Compound & Space group & System & experiment & Method & Remark & Result \\
\hline
monoclinic InSbO4 & P2/c, no. 13 & - & - & r2SCAN meta-GGA & - & bulk modulus B0 179 GPa \\
cubic AcB3C3 & Pm-3n, no. 223 & - & - & HSEsol & - & formation energy per atom -0.09 eV per atom \\
rhombohedral Mn(AsF6)2 & R-3, no. 148 & - & - & r2SCAN+U+rVV10 & - & sliding barrier ΔE_slide 0.94 meV/Å^2; interlayer sliding barrier (at the harder gap if there are two) 0.94 meV/Å^2 \\
LuAlS3 & P-3m1 & - & - & r2SCAN+rVV10 & - & density ρ 4.35 g cm⁻³; ΔE vs. competing phases 88 meV per atom; energy of cohesion 5.21 eV per atom \\
hexagonal Sc6RuTe2(10-10) slab & P-62m, no. 189 & - & - & r2SCAN+rVV10 & - & vacuum work function 3.17 eV \\
monoclinic Zn2SbN3 & C2/m, no. 12 & - & - & r2SCAN+rVV10 & - & net magnetization 0.00 Bohr magnetons per atom \\
Cs2PbZnO4 & Pca21 & no spin & - & r2SCAN meta-GGA & - & density ρ 6.15 g cm⁻³; energy of cohesion 3.50 eV per atom \\
triclinic Mg5InAl9Te20 & P1, no. 1 & - & - & r2SCAN+rVV10 & - & net magnetization 0.00 Bohr magnetons per atom \\
triclinic KWS3 & P-1, no. 2 & treated as non-magnetic & - & r2SCAN+rVV10 & - & density ρ 4.21 g cm⁻³; energy of cohesion 4.68 eV per atom \\
monoclinic Be3ReO2(OH)N2 & Pm, no. 6 & - & - & the RPA on parting layers (on PBEsol's orbitals, with r2SCAN+rVV10's spacing and relaxation) & - & ACFDT-RPA exfoliation energy E_exf 77.8 meV/Å^2 \\
hexagonal Ni & P63/mmc, no. 194 & - & Ni (Fm-3m): saturation moment per atom = 0.606 μB (at absolute zero) & r2SCAN meta-GGA & - & net magnetization 0.73 Bohr magnetons per atom \\
triclinic Zn2Be4SeS5 & P1, no. 1 & - & - & r2SCAN+rVV10 & - & volume per atom 16.3 Å³/atom \\
Mg2C3 & Pnnm & - & - & HSE06 hybrid DFT & - & computed smallest direct gap 3.51 eV \\
hexagonal VNi5Ge3 & P63/mcm, no. 193 & - & - & r2SCAN meta-GGA & - & net magnetization 0.00 Bohr magnetons per atom \\
G-phase Mg6Ni16Si7 & - & - & - & r2SCAN meta-GGA & - & volume per atom 12.1 Å³/atom \\
hexagonal Hf2Ga & P63/mmc, no. 194 & - & Hf2Ga (I4/mcm): volume = 19.74 Å³/atom (diffraction) & r2SCAN meta-GGA & - & volume per atom 19.2 Å³/atom \\
trigonal In18RuMoReO36 & P3, no. 143 & - & - & r2SCAN meta-GGA & - & density ρ 7.19 g cm⁻³; ΔE vs. competing phases 21 meV per atom; energy of cohesion 4.68 eV per atom \\
orthorhombic TiTaAl2 & Pmmn, no. 59 & - & - & r2SCAN, from the Fermi surface & - & direction-averaged plasma frequency 3.96 eV \\
In8Ga7MoF32 & P-1 & - & - & r2SCAN meta-GGA & - & bulk modulus B0 31 GPa \\
Lu2RuAl & Amm2 & (015) surface & - & r2SCAN meta-GGA & - & specific surface energy 1.33 J/m2 \\
cubic Sc6Al2N & Fm-3m, no. 225 & - & - & r2SCAN meta-GGA & - & formation energy per atom -0.75 eV per atom \\
tetragonal Ti3Co2 & P4/mmm, no. 123 & - & - & r2SCAN meta-GGA & the magnetic order is undecided & site magnetic moment (max.) 1.40 μB; Js 0.27 T; abs(P(EF)) 48 %; energy change from FM to the most stable non-FM ordering 0.0 meV per magnetic atom \\
rhombohedral La3Te3S(21-31) slab & R3c, no. 161 & - & - & r2SCAN+rVV10 & - & specific surface energy 0.64 J/m2 \\
tetragonal SrRhAl4 & P4/nbm, no. 125 & - & - & r2SCAN meta-GGA & - & volume per atom 22.7 Å³/atom \\
monoclinic HfB2O5 & P21/c, no. 14 & - & - & DFT (PBEsol) & - & net magnetization 0.00 Bohr magnetons per atom \\
hexagonal MoB4(10-10) slab & P63/mmc, no. 194 & - & - & r2SCAN+rVV10 & - & specific surface energy 3.18 J/m2 \\
cubic YAgPd6O8 & Pm-3, no. 200 & - & - & r2SCAN meta-GGA & - & formation energy per atom -1.06 eV per atom \\
triclinic PbHg10TcTe4S8 & P1, no. 1 & - & - & r2SCAN+rVV10 & - & computed Eg 0.00 eV \\
HfCu3 & P63/mmc & (20-21) surface & - & r2SCAN meta-GGA & - & specific surface energy 1.75 J/m2 \\
rhombohedral MgNi3Cu2 & R3m, no. 160 & - & - & r2SCAN meta-GGA & - & bulk modulus B0 148 GPa \\
orthorhombic SnGeF4 & P212121, no. 19 & - & - & r2SCAN+rVV10 & - & computed smallest direct gap 3.70 eV \\
triclinic Ba24In16GaP31 & P1, no. 1 & - & - & HSEsol & - & net magnetization 0.00 Bohr magnetons per atom \\